Computed values

| compound | symmetry | case | functional | remark | result | measured |
|---|---|---|---|---|---|---|
| ZnIn$_2$GeN$_4$ | I$\bar{4}$2m | - | HSE06 | - | calculated bandgap energy 1.54 eV | - |
| NbSn$_2$PtSe$_8$ | P2/m | lattice parameters set to NbSn$_2$PtS$_8$ values | rVV10 | - | calculated bandgap energy 0.00 eV | - |
| Na4Be4As3P | Imm2 | - | r²SCAN | - | static relative permittivity 10.8 | - |
| TaNi2 | P6/mmm | on the lattice of MoNi2 | AM05 | - | magnetic moment per atom 0.00 μB/atom | - |
| Sb3GaSe3STe2 | Cm | - | r2SCAN+D3(BJ) | doubtful | static relative permittivity 53.3 | - |
| LaInO$_3$ | R$\bar{3}$c | - | r2SCAN+D3(BJ) | - | ω$_{max}$(Γ) of the simulation cell 657.3 1/cm | - |
| GeSi7 | P-4m2 | -4.5% uniaxial strain along [001], other dimensions held | Tersoff (force field) | - | energy difference ΔE with respect to the unstrained lattice 18.85 meV atom⁻¹; stress along the uniaxial loading direction (positive for tension) -6.720 GPa | - |
| Ag5In | R32 | - | r2SCAN-L | - | density of states within about 0.2 eV of the Fermi energy 0.291 states/eV per atom | - |
| ordered LiMg$_{0.5}$Zn$_{0.5}$As | P$\bar{4}$m2 | - | r²SCAN | - | enthalpy of formation -0.75 eV per atom | - |
| monoclinic HfMo$_2$O$_8$ | C2/c | -3% uniaxial deformation along [100] | r²SCAN | - | energy difference ΔE with respect to the unstrained lattice 3.576 meV atom⁻¹; stress along the uniaxial loading direction (positive for tension) -2.806 GPa | - |
| Heusler FeCo2Ge | Fm-3m | - | MACE-MPA-0 (machine-learned potential) | - | enthalpy of formation -0.16 eV per atom | formation enthalpy = -46.39 kJ/mol, or -0.1202 eV/atom (powder, 298 K, high-temperature direct synthesis calorimetry) |
| RbSrCaO$_6$I | R3 | - | r2SCAN+D4 | - | lowest Γ-point phonon frequency excluding acoustic modes (imaginary reported as negative) 85.55 1/cm; ε$_∞$ (isotropic average) 3.032; static refractive index n(0) averaged over directions 1.741; optical anisotropy Δn (n$_e$ − n$_o$) 0.024 | - |